1. LiNbO3-type NiO$_3$Ti: HSE calculated smallest direct gap 4.20 eV, mass density 5.13 g/cm^3, formation energy ΔE$_{cp}$ relative to the most competing phases 10 meV per atom [experimental value: NiO3Ti (R-3): density 5.08 g/cm³]
2. ordered Hg$_{0.5}$Cd$_{1.5}$GeS$_4$ [P$\bar{4}$]: HSE06+D3 calculated smallest direct gap 2.96 eV, mass density 4.63 g/cm^3
3. triclinic BiO$_4$Ta: HSE calculated smallest direct gap 4.12 eV [experimental value: band gap 2.77 eV (powder, UV-visible diffuse reflectance)]
4. Mg3Al14O24 [Cm]: HSE calculated smallest direct gap 6.59 eV
5. ordered Mg$_{0.6}$Hg$_{0.4}$Se [I$\bar{4}$m2]: HSE calculated smallest direct gap 1.45 eV, calculated band gap in the presence of spin-orbit coupling 1.35 eV
6. HfAl4C4 [P-3m1]: HSE calculated smallest direct gap 1.34 eV, calculated band gap in the presence of spin-orbit coupling 0.44 eV
7. SeSn [Pnma]: HSE06+D3 calculated smallest direct gap 0.74 eV, calculated band gap in the presence of spin-orbit coupling 0.19 eV, mass density 6.53 g/cm^3, formation energy ΔE$_{cp}$ relative to the most competing phases -117 meV per atom [experimental value: smallest direct gap 1.07 eV (orthorhombic (GeS-type, Pnma), single crystal, 20 K, photoreflectance), band gap 0.9 eV (approximate), density 6.18 g/cm³ (orthorhombic)]
8. AlCuMgRb$_2$Te$_4$ [C222]: HSE calculated smallest direct gap 2.40 eV, calculated band gap in the presence of spin-orbit coupling 2.21 eV